wurtzite cadmium(II) sulfide in P6₃mc, #186, (112̄0) face, CdS termination above CdS, from the bulk band edges / r²SCAN+rVV10 / electron affinity χ 4.67 eV [expt.: CdS (P63mc): electron affinity = 4.8 eV (single crystal, photoemission)]